Calculated properties

formula; symmetry; case; method; remark; result; experimental value
AuSbTeSe; R3m; -; LDA; -; "density of states within about 0.2 eV of the Fermi level 0.342 states/eV per atom; mean Fermi velocity 8.735 10⁵ m/s"; -
cubic Sc1 Si4 Sn3; Pm3̄m; +1.5% biaxial strain in the (001) plane, other dimensions held; PBE; -; "density of states within about 0.2 eV of the Fermi level 0.623 states/eV per atom; energy relative to the unstrained cell 4.606 meV/atom; mean in-plane stress, positive in tension 2.280 GPa"; -
anti-rutile dititanium nitride; -; -2.4% biaxial strain in the (001) plane; PBE; -; "density of states within about 0.2 eV of the Fermi level 0.503 states/eV per atom; energy relative to the unstrained cell 21.95 meV/atom; mean in-plane stress, positive in tension -11.57 GPa"; -
orthorhombic N3 Nb1 Ta1 Zr1; Imm2; -1.2% biaxial strain in the (001) plane; r2SCAN; -; "density of states within about 0.2 eV of the Fermi level 0.305 states/eV per atom; energy relative to the unstrained cell 5.319 meV/atom; mean in-plane stress, positive in tension -6.300 GPa"; -
orthorhombic Al1 Co1 Cu1 Hf1; Pmm2; -; optB86b-vdW; -; "density of states within about 0.2 eV of the Fermi level 0.695 states/eV per atom; mean Fermi velocity 3.669 10⁵ m/s"; -
Li3Ag3PAs; P3m1; at 5 GPa; PBE; -; density of states within about 0.2 eV of the Fermi level 0.051 states/eV per atom; -
rhombohedral Ni1 Ru1 Si4; R3̄m; -; r2SCAN; -; density of states within about 0.2 eV of the Fermi level 0.341 states/eV per atom; -
gamma-TiAl; P4/mmm; -; PBE; -; "density of states within about 0.2 eV of the Fermi level 0.906 states/eV per atom; mean Fermi velocity 3.698 10⁵ m/s"; -
Co1 Fe1 O4; -; ultrathin sheet, +4% biaxial strain in its plane; r2SCAN; -; "density of states within about 0.2 eV of the Fermi level 0.213 states/eV per atom; spin polarisation near the Fermi level -99.01 %; largest spin moment on one atom 2.092 μB"; -
trigonal C1 Si5; P3m1; -; LDA; -; density of states within about 0.2 eV of the Fermi level 0.112 states/eV per atom; -
WCrO6; P4/mmm; -; r2SCAN; -; density of states within about 0.2 eV of the Fermi level 0.372 states/eV per atom; -
ZrVSi4; F222; -; PBE; -; density of states within about 0.2 eV of the Fermi level 0.297 states/eV per atom; -
hexagonal aluminium diboride; P6/mmm; -1.5% biaxial strain in the (0001) plane; PBE; -; "density of states within about 0.2 eV of the Fermi level 0.124 states/eV per atom; energy relative to the unstrained cell 8.306 meV/atom; mean in-plane stress, positive in tension -10.25 GPa"; -
cubic Nb1 W1; Pm3̄m; -; RPBE; -; "density of states within about 0.2 eV of the Fermi level 0.571 states/eV per atom; mean Fermi velocity 8.357 10⁵ m/s"; -
rhombohedral As5 Bi3; R3m; at 2 GPa; PBE+D3; doubtful; density of states within about 0.2 eV of the Fermi level 0.075 states/eV per atom; -
cubic In2 Mn1 Rh1; Fm3̄m; at 3 GPa; TPSS; -; "density of states within about 0.2 eV of the Fermi level 0.656 states/eV per atom; mean Fermi velocity 4.201 10⁵ m/s; spin polarisation near the Fermi level -40.41 %; largest spin moment on one atom 3.615 μB"; -
rhombohedral C1 Pt1 Si1 Sn1; R3m; -; PBE; -; density of states within about 0.2 eV of the Fermi level 0.288 states/eV per atom; -
tetragonal Cu1 Ti1; P4/nmm; -; LDA; -; "density of states within about 0.2 eV of the Fermi level 0.585 states/eV per atom; mean Fermi velocity 3.961 10⁵ m/s"; -
hexagonal Ga1 Li1 S1 Se1; P6̄m2; on the lattice of InGaSSe; PBE+D3(BJ); -; density of states within about 0.2 eV of the Fermi level 0.551 states/eV per atom; -
Hf4NbN5; R-3m; -; PBEsol; -; density of states within about 0.2 eV of the Fermi level 0.295 states/eV per atom; -
trigonal C1 Cr1 Ta1 W1; P3̄m1; -1.2% uniaxial strain along [0001]; vdW-DF-cx; -; density of states within about 0.2 eV of the Fermi level 0.775 states/eV per atom; -
monoclinic C1 Ge1 Si4 Sn2; Cm; +1.5% biaxial strain in the (001) plane; r2SCAN; -; "density of states within about 0.2 eV of the Fermi level 0.081 states/eV per atom; energy relative to the unstrained cell 4.720 meV/atom; mean in-plane stress, positive in tension 2.432 GPa"; -
cubic Cu1 Pt1 Ti1; F4̄3m; -; PBEsol; -; "density of states within about 0.2 eV of the Fermi level 1.323 states/eV per atom; mean Fermi velocity 2.779 10⁵ m/s; spin polarisation near the Fermi level 14.27 %; largest spin moment on one atom 0.541 μB"; -
Y2Re4SiGeC2; Amm2; -; PBE; -; density of states within about 0.2 eV of the Fermi level 0.458 states/eV per atom; -
body-centered cubic cobalt metal; -; -; LDA; -; "density of states within about 0.2 eV of the Fermi level 1.565 states/eV per atom; mean Fermi velocity 2.918 10⁵ m/s; spin polarisation near the Fermi level -80.38 %; largest spin moment on one atom 1.642 μB"; Co (Im-3m): ordered moment 1.7 μB (film, for Co)
B2 CoFe; -; -; r2SCAN; -; "density of states within about 0.2 eV of the Fermi level 0.358 states/eV per atom; spin polarisation near the Fermi level -28.36 %; largest spin moment on one atom 3.022 μB"; ordered moment 2.8 μB (for Fe, ordered alloy, approximate, neutron diffraction and magnetization)
Cd4As2S; P3m1; -2% biaxial strain in the (0001) plane; PBE; -; "density of states within about 0.2 eV of the Fermi level 0.091 states/eV per atom; energy relative to the unstrained cell 6.913 meV/atom; mean in-plane stress, positive in tension -1.904 GPa"; -
Bi2 Br2 Sn1 Zr1; -; ultrathin sheet; vdW-DF-cx; doubtful; density of states within about 0.2 eV of the Fermi level 0.476 states/eV per atom; -
tetragonal Re1 Rh1; P4/mmm; -; vdW-DF-C09; -; "density of states within about 0.2 eV of the Fermi level 0.923 states/eV per atom; mean Fermi velocity 5.255 10⁵ m/s"; -
cubic nickel disilicide; Fm3̄m; at 4 GPa; r2SCAN; -; "density of states within about 0.2 eV of the Fermi level 0.267 states/eV per atom; mean Fermi velocity 6.645 10⁵ m/s"; -
PtNiGe2; Pmc21; +2.4% biaxial strain in the (001) plane; PBE; -; "density of states within about 0.2 eV of the Fermi level 0.336 states/eV per atom; mean in-plane stress, positive in tension 3.409 GPa"; -
LiAg2; P-62m; -2.4% uniaxial strain along [1-100]; RPBE; doubtful: the k-mesh, or the interpolation on it, may be too coarse; density of states within about 0.2 eV of the Fermi level 0.255 states/eV per atom; -